MnFePt3Ni3 in Pmm2 / LAK / density of states within about 0.2 eV of the Fermi level 0.352 states/eV per atom / spin polarisation near the Fermi level -19.43 % / largest spin moment on one atom 3.870 μB
AlGa3Sb4 in P3m1, at 4 GPa / DFT (PBE) (remark: doubtful: the gap is so narrow that the bands may be inverted) / hole mass (harmonic mean over directions) 0.080 m_e
GePt2Si in P4/mmm, tetragonal / PET-OMat-S (machine-learned potential) / volume 15.8 Å³/atom
BP2Sb in P3m1, trigonal, under 1.5 GPa pressure / rev-vdW-DF2 / volume 19.0 Å³/atom
O4TaTi in P-421m, tetragonal, constrained to the TaNbO4 lattice / DFT-LDA / largest spin moment on one atom 0.000 μB
GaN4Sc3 in P-43m, cubic / revTPSS / electron effective mass 0.34 m_e
MoN3NbTi in Amm2, orthorhombic, +0.8% biaxial strain parallel to (001) / LAK / density of states within about 0.2 eV of the Fermi level 0.079 states/eV per atom
HfO6Sr2Zr in Pmm2, orthorhombic / MACE-MPA-0 (machine-learned potential) / bulk modulus 142 GPa
MgO3Zn2 in Imm2, orthorhombic / DFT (PBEsol) (remark: without LO-TO splitting) / highest zone-center phonon 540 cm-1
cubic AlLaO3 / DFT (PBEsol) / volume 10.7 Å³/atom [observed: volume = 11.11 Å³/atom (diffraction)]
CoSiTi in Pnma, orthorhombic, uniaxial [010] strain of +3% / DFT-LDA / density of states within about 0.4 eV of the Fermi level 0.778 states/eV per atom / energy relative to the unstrained cell 7.830 meV/atom / uniaxial stress, positive in tension 6.299 GPa
ClGa2P in R3m, rhombohedral / PET-MAD-S 1.6 (machine-learned potential) (remark: doubtful: it includes the strain energy of another functional's geometry) / formation energy -0.40 eV/atom
O3VY in Pnma, orthorhombic, starting from the orthorhombic Pnma phase / DFT (PBE) / magnetic moment 0.40 μB/atom
OS3Tl2Y2 in Pm, monoclinic, +2% biaxial strain parallel to (001) / HSE06@PBE / calculated band gap 1.96 eV
Mo4SeTe7 in P3m1, trigonal / DFT (PBEsol) / hole mass (harmonic mean over directions) 1.560 m_e
CuRuZn4 in P6/mmm, hexagonal / DFT (PBE) / density 8.562 g/cm³ / mean distance to the nearest neighbour 2.518 Å / lattice constant a 4.202 Å / lattice constant c 5.406 Å / mean distance from the Ru site to its 14 nearest neighbours 2.750 Å
MoS2Se2W in P3m1, trigonal, -2% biaxial strain parallel to (0001) / PBE+D3(BJ) (remark: without LO-TO splitting) / highest zone-center phonon 446 cm-1
SiO2 in Pccn, +3% biaxial strain in the (100) plane / HSE06@PBE / calculated band gap 7.30 eV [observed: unstrained SiO2 (phase not stated): band gap = 9.0 eV (indirect)]
Au2Ge2Te5 in P-3m1, trigonal, P-3m1 ordering, 14% unlike pairs / r2SCAN meta-GGA (remark: doubtful: it includes the strain energy of another functional's geometry) / energy relative to the P-3m1 order with 29% unlike pairs -30.64 meV/atom
LiSbZn in P63mc, hexagonal, uniaxial [010] strain of -2.4% / DFT-LDA / electron effective mass 0.33 m_e
Mg2O3Zn in C2/m, monoclinic, +1.5% biaxial strain parallel to (001) / MACE-MPA-0 (machine-learned potential) / energy relative to the unstrained cell 4.461 meV/atom / mean in-plane stress, positive in tension 4.756 GPa
MoTaTe8W2 in Pmm2, orthorhombic / optB88-vdW / volume 27.6 Å³/atom
SnSi5 in P3m1, +2.4% biaxial strain in the (0001) plane / GFN1-xTB (tight binding) (remark: without LO-TO splitting) / highest zone-center phonon 457 cm-1
alpha-Ga2O3 in R-3c, +2.4% uniaxial strain along [11-20] / vdW-DF-cx / electron effective mass 0.22 m_e [observed: Ga2O3 (alpha (corundum, rhombohedral), R-3c): electron mass = 0.316 m_e (film, along c, infrared ellipsometry)]
O6Sr2TiZr in Amm2, orthorhombic / MACE-MPA-0 (machine-learned potential) (remark: without LO-TO splitting) / highest zone-center phonon 787 cm-1
Lu2MgO4 in I4/mmm, tetragonal, under 3 GPa pressure / MACE-MPA-0+D3(BJ) (machine-learned potential) / volume 11.0 Å³/atom
LaO4Ta in Cmc21, orthorhombic / r2SCAN meta-GGA / lattice constant a 3.956 Å / lattice constant b 14.73 Å / lattice constant c 5.646 Å / density 7.750 g/cm³ / mean distance to the nearest neighbour 2.024 Å [observed: a = 3.935, b = 14.757, c = 5.633 Å (diffraction, on the paper's own axes)]
Al2AsN in P3m1, trigonal / DFT (PBEsol) / density of states within about 0.2 eV of the Fermi level 0.111 states/eV per atom
wurtzite InN in P63mc / HSE06 hybrid DFT / calculated smallest direct gap 0.574 eV [observed: band gap = 0.7 eV (approximate)]
SSe7Ti3W in P3m1, trigonal, constrained to the WMo3SSe7 lattice / DFT-LDA / density of states within about 0.4 eV of the Fermi level 0.450 states/eV per atom
Sn2PtSSe5, sheet, +1.5% biaxial strain in its plane / DFT (PBEsol) / calculated smallest direct gap 1.232 eV
CuRb5Se3 in P-62m, hexagonal, +1% biaxial strain parallel to (11-20) / DFT (PBE) / lattice constant a 9.156 Å / lattice constant c 5.241 Å / density 3.205 g/cm³ / mean distance to the nearest neighbour 3.006 Å / shortest distance from Rb to its first shell of neighbours 3.362 Å / longest distance from Rb to its first shell of neighbours 3.566 Å